DFT results

- MnCoPd3Ni3 [P4mm], +2% uniaxial strain along [001]: DFT (PBE) computed energy gap 0.0 eV
- zinc-blende ZnS, applied [001]–[110] shear of +3.6%: DFT (PBEsol) lowest zone-center optical phonon frequency (negative if imaginary) 275.2 1/cm, mean high-frequency relative permittivity 6.108, isotropically averaged refractive index n(λ → ∞) 2.471; vs experimental value: unstrained ZnS (F-43m): refractive index = 2.364 (at 600 nm, minimum deviation in a prism); unstrained ZnS (sphalerite, F-43m): electronic permittivity = 5.2